Simulation summary

Compound & Space group & System & observed & Theory & Remark & Result \\
\hline
rhombohedral ThFeH$_6$ & #166 & neutral Fe$_{\mathrm{Th}}$, periodic cell with 32 atoms & - & HSE06 & - & theoretical largest gap near E$_F$ 2.300 eV; theoretical electronic gap between occupied and empty levels 2.300 eV; cell spin magnetic moment 4 Bohr magnetons; maximum site-projected spin moment 3.508 Bohr magnetons \\
InS & Pnnm & - & band gap = 2.11 eV (orthorhombic, single crystal, 10 K, optical absorption) & PBEsol & - & theoretical largest gap near E$_F$ 1.058 eV; theoretical electronic gap between occupied and empty levels 1.058 eV \\
RbFeO6I & P312 & neutral O interstitial, 27-atom cell & - & PBEsol & doubtful & theoretical largest gap near E$_F$ 0.211 eV \\
monoclinic Hf$_2$Zr$_2$TiS$_{10}$ & #8 & neutral Hf$_{\mathrm{Zr}}$ (site 2 of 2), periodic cell with 30 atoms & - & OFR2 & - & theoretical largest gap near E$_F$ 0.658 eV; theoretical electronic gap between occupied and empty levels 0.658 eV \\
monoclinic MgZn$_3$S$_3$Te & #6 & neutral V$_{\mathrm{S}}$ (site 3 of 3), periodic cell with 32 atoms & - & HSE06 & - & theoretical largest gap near E$_F$ 1.900 eV; theoretical electronic gap between occupied and empty levels 1.900 eV \\
Cd3HgS3Se & Cm & - & - & HSE03 & - & theoretical largest gap near E$_F$ 1.244 eV; theoretical electronic gap between occupied and empty levels 1.244 eV \\
monoclinic lutetium monosilicate & #14 & - & Lu2SiO5 (C2/c): optical gap = 6.6 eV (8 K) & HSEsol & - & theoretical largest gap near E$_F$ 6.146 eV; theoretical electronic gap between occupied and empty levels 6.146 eV \\
rhombohedral Zn$_{11}$CdS$_2$Se$_{10}$ & #146 & far configuration & - & HISS & - & theoretical largest gap near E$_F$ 2.789 eV; theoretical electronic gap between occupied and empty levels 2.789 eV \\